* Ge3Sn (space group P3m1): PBEsol+D3(BJ) density of states within about 0.2 eV of the Fermi energy 0.093 states/eV per atom
* B2 NiAl (space group Pm-3m): PBE atomic volume 12.1 Å³/atom; vs lab value: volume = 11.96 Å³/atom (diffraction)
* Ti<sub>3</sub>Co<sub>2</sub>NiSi<sub>2</sub>Ge (space group No. 6): WC density of states within about 0.4 eV of the Fermi energy 0.793 states/eV per atom
* 2H-WSe<sub>2</sub> (space group No. 194), As incorporated on the Se sublattice, 1 in 16: r²SCAN (remark: doubtful: it includes the strain energy of another functional's geometry) ΔE<sub>sub</sub> 1.61 eV
* NbFeCoSi (space group No. 216), (110) surface, 6.2 Å film: PBE magnetic moment per atom 0.02 μB per atom
* t-HfO<sub>2</sub>, (100) surface, 5.3 Å film: HSE06@PBE calculated E<sub>g</sub> 4.24 eV; vs lab value: HfO2 (phase not stated): band gap = 5.6 eV (approximate, gate dielectric)
* Ag2Ni3Sn2 (space group C2/m), (001) surface, 10.0 Å film: PBEsol density of states within about 0.2 eV of the Fermi energy 0.636 states/eV per atom
* TaSeSI<sub>2</sub>, 2D slab: PBE0@PBE electron affinity (EA) 2.85 eV
* CoAgAl<sub>2</sub> (space group No. 123), (110) surface, 6.1 Å film: PET-OMat-S (machine-learned potential) surface energy γ 1.35 J/m^2
* Fe2Co3Ga (space group P4/mmm), neutral Ga-on-Fe antisite, 24-atom cell: PBEsol average outward movement of the atoms coordinating the defect site 0.028 Å, max. displacement of host atoms 0.035 Å
* SnGeSi4 (space group P3m1), (11-20) surface, 6.1 Å film, hydrogen-capped: r²SCAN distance between the slab's top and bottom atomic planes, not counting H 4.265 Å, minimum interatomic distance excluding H atoms 2.343 Å
* CoNi<sub>5</sub>Cu<sub>2</sub> (space group No. 6): PBEsol average distance d<sub>avg</sub> from Ni to the 12 nearest atoms 2.459 Å, average distance d<sub>avg</sub> from Co to the 12 nearest atoms 2.463 Å
* Co<sub>2</sub>PdNi<sub>2</sub> (space group No. 107), Ag incorporated on the Ni sublattice (next to 4 Co, 4 Ni and 4 Pd), 1 in 10: LDA cell parameter a 2.523 Å, unit cell dimension c 17.62 Å, doped-site bond distance d<sub>avg</sub>, averaged over the 12 nearest neighbours 2.592 Å, ΔV/V (per-atom volumes) 2.176 %
* CuZn, (110)-oriented slab, about 8 Å thick, with Ag for the outermost Cu: LDA work function 4.78 eV
* SnSi<sub>2</sub>C<sub>3</sub> (space group No. 119), neutral native C interstitial, 30-atom cell: HSE06 (remark: doubtful: the moment doesn't fit the electron count, so bands are partly filled on this k-mesh) calculated electronic gap between occupied and empty levels 0.000 eV, total magnetic moment per cell 1.498 μ_B, largest local spin magnetic moment μ<sub>spin</sub> 0.263 μ_B
* HfTiSi<sub>2</sub>, (100)-oriented slab, about 7 Å thick (on the ordered crystal's own axes), with Ta for the outermost Ti: PBEsol density of states within about 0.2 eV of the Fermi energy 0.620 states/eV per atom